Within DFT (PBEsol), BaSrMgB₂S₆ in Cm (biaxial ε_∥ = -2%, (100) plane) is found to have an average volume per atom of 20.6 Å3/atom.

Within GFN1-xTB (tight binding), V₄MoC₄ in I4/m is found to have an average volume per atom of 9.5 Å3/atom.

Within DFT-LDA, W6GeSi2 in P-62m is found to have an average volume per atom of 14.4 Å3/atom.

manganese aluminum in Pm3̄m (biaxial ε_∥ = -0.8%, (110) plane) was studied in DFT-LDA, where its average volume per atom equals 11.8 Å3/atom.

Within DFT-LDA, AgBiSBr₂ in Cmcm is found to have an average volume per atom of 24.2 Å3/atom.

BeZn₃Hg₂S₅Se in Cm was studied in r2SCAN+rVV10, where its average volume per atom equals 20.8 Å3/atom.

Lu₁₀CuAu in I4/mmm was studied in DFT (PBEsol), where its average volume per atom equals 25.0 Å3/atom.

YAu₂Al₂ in I4/mmm was studied in HSE06 hybrid DFT, where its average volume per atom equals 19.8 Å3/atom.

RbLiBr₂ in Immm was studied in DFT (PBEsol), where its average volume per atom equals 30.6 Å3/atom. In experiments on RbLiBr2 (Cmcm), the volume is 31.56 Å³/atom (diffraction).

Within r2SCAN meta-GGA, RbKAuP in P21/m is found to have an average volume per atom of 29.7 Å3/atom.

KAlSe₂ in R3̄m was studied in BEEF-vdW, where its average volume per atom equals 24.8 Å3/atom.

InGaNBi in Pmn2₁ was studied in r2SCAN meta-GGA, where its average volume per atom equals 22.3 Å3/atom.

Within CHGNet 0.3.0 (machine-learned potential), SrLu₂S₂H₄ in I4/mmm (+1% uniaxial strain parallel to [100]) is found to have an average volume per atom of 14.6 Å3/atom.

ScMnGe in P-62m was studied in r2SCAN meta-GGA, where its average volume per atom equals 17.5 Å3/atom.

Within r2SCAN meta-GGA, NaRhS2 in P-3m1 (+1% uniaxial strain along [11-20]) is found to have an average volume per atom of 17.9 Å3/atom.

MoNi₂Cu in P4/mmm was studied in PET-OMat-S (machine-learned potential), where its average volume per atom equals 12.2 Å3/atom.